Relaxed structures from a DFT study of GaSb (F-43m) with C on 6.25% of the Ga sites (1.1×10²¹ cm⁻³); periodic array of neutral dopants, at the undoped r2SCAN+rVV10 lattice

They can include metastable forms, forms that only their symmetry keeps from distorting, and reference structures, such as a clean host or a free molecule. Many lattices were held, and may come from another functional.

A doped cell (Ga15CSb16), relaxed in r2SCAN on the undoped crystal's lattice:
{"group": "I-43m", "cell": {"a": 12.209}, "sites": [["C", "2a", 0, 0, 0], ["Ga", "6b", 0, 0, 0.5], ["Ga", "24g", 0.0022, 0.2449, 0.7551], ["Sb", "8c", 0.1106, 0.1106, 0.1106], ["Sb", "24g", 0.1238, 0.3722, 0.3722]]}
